Simulation summary

When CaIrGaSn intermetallic in Cmc2₁, #36 (at 0.5 GPa) is calculated with DFT-PBEsol, the calculated bandgap is 0.0 eV.
When Cd₃Pb₂Se₃TeS in Cm, #8 is calculated with DFT-r2SCAN, the electron band mass is 0.51 m₀.
When PbGe₂Si₅ in Pmm2, #25 (under uniaxial strain of +1.2% in the [001] direction) is calculated with PET-OMAD-S (machine-learned potential), the volume is 23 Å³ per atom.
When C₃Si in Pmma, #51 is calculated with MACE-MPA-0 (machine-learned potential) (remark: doubtful: it relaxed to a cell whose proportions differ from the given one's by over 8%), the volume is 8 Å³ per atom.
We ran CHGNet 0.3.0 (machine-learned potential) on HfTaTi₂O₈ (hafnium tantalum titanium oxide) in C2/m, #12 (biaxially strained by +1.5% in the (001) plane) and found that its volume is 12 Å³ per atom.
When TaV2Ge2 in P4/mbm is calculated with optPBE-vdW, the volume is 15 Å³ per atom.
We ran DFT-PBEsol on CuCd₂AlTe₄ (copper cadmium aluminum telluride) in I-42m, #121 and found that its hole effective mass (harmonic mean over directions) is 0.183 m₀, its G_VRH is 18.44 GPa, its Young's modulus E in the Hill approximation is 49.08 GPa, its c11 is 63.56 GPa and its c12 is 40.00 GPa.
We ran PET-OMat-S (machine-learned potential) on Fe₉Al₂In intermetallic in P-3m1, #164 and found that its c44 is 47.05 GPa, its Poisson's ratio (Voigt–Reuss–Hill average) is 0.326, its longitudinal sound velocity vl (polycrystalline) is 5.327 km/s, its shear sound speed (polycrystalline) is 2.706 km/s and its Debye temperature from elastic constants is 386.3 K.
We ran DFT-PBEsol on CoPtMn₂ intermetallic in I-4m2, #119 (remark: doubtful: it relaxed to a cell whose proportions differ from the given one's by over 8%) and found that its net spin moment is 0.3 μB per atom.
We ran DD-RSH-CAM on CaAg₂SnSe₄ (calcium silver tin selenide) in I-42m, #121 (with the lattice vectors of CaAg₂SnS₄) and found that its calculated smallest direct gap is 2.101 eV.
We ran RPA@r2SCAN on IrSn intermetallic in R-3m, #166 and found that its energy relative to the P63/mmc phase is 311.4 meV atom⁻¹.
We ran optB88-vdW on hexagonal Be₃N₂ (biaxially strained by +1.5% in the (0001) plane) and found that its volume is 7 Å³ per atom. Experimentally, unstrained Be3N2 (Ia-3) has a volume of 6.75 Å³/atom (diffraction).
When GaBPAs in R3m, #160 is calculated with DFT-PBEsol, the c13 is 43.78 GPa, the c33 is 248.3 GPa, the c44 is 65.87 GPa, the Poisson's ratio (Voigt–Reuss–Hill average) is 0.209, the empirically estimated Vickers hardness is 11.21 GPa and the longitudinal sound velocity vl (polycrystalline) is 6.612 km/s.
When RbAlSe₂O₈ in P-3m1, #164 (at 16 GPa) is calculated with DFT-PBEsol, the electron band mass is 0.53 m₀.
When Li₂HgSiSeTe₃ in P1, #1 is calculated with PET-OMAD-S (machine-learned potential), the G_VRH is 6.92 GPa, the Young's modulus E in the Hill approximation is 18.25 GPa, the Poisson's ratio (Voigt–Reuss–Hill average) is 0.318, the longitudinal sound velocity vl (polycrystalline) is 2.251 km/s, the shear sound speed (polycrystalline) is 1.163 km/s and the Debye temperature from elastic constants is 126.8 K.
We ran rVV10 on Cr2Ga2Se5 in P-3m1 and found that its Young's modulus E in the Hill approximation is 47.56 GPa, its c11 is 75.54 GPa, its c12 is 30.62 GPa, its c13 is 24.24 GPa, its c33 is 66.33 GPa and its c44 is 13.00 GPa.
When Mn5Ir in Cmmm is calculated with DFT-r2SCAN, the net spin moment is 0.0 μB per atom.
When Nb₂SSeTe₂ in P3m1, #156 (ordered, space group P3m1, 10% unlike pairs) is calculated with rVV10, the volume is 25 Å³ per atom.
When BaCuSbTe₃ in P2₁/m, #11 is calculated with DFT-HSE06, the heat of formation is -0.8 eV per atom.
We ran vdW-DF-C09 on HfTiRh₆In₄ intermetallic in Amm2, #38 and found that its density of states N(E) averaged over approximately EF ± 0.4 eV is 0.502 states/eV per atom.
We ran DFT-HSE06 on C₅FeS₅ in C2/c, #15 (at 6 GPa) and found that its calculated bandgap is 2.0 eV.
We ran DFT-HSE06 on MgAl2Se4 in Ama2 and found that its total-energy difference E − E(ordered I-4) is 38.59 meV atom⁻¹.
We ran DFT-PBEsol on W2CoAg in Pmm2 (at 8 GPa) and found that its volume is 14 Å³ per atom.
When C₇H₅FO₂ in P2₁, #4 is calculated with MS-PBEl (remark: doubtful), the hole effective mass (harmonic mean over directions) is 4.712 m₀.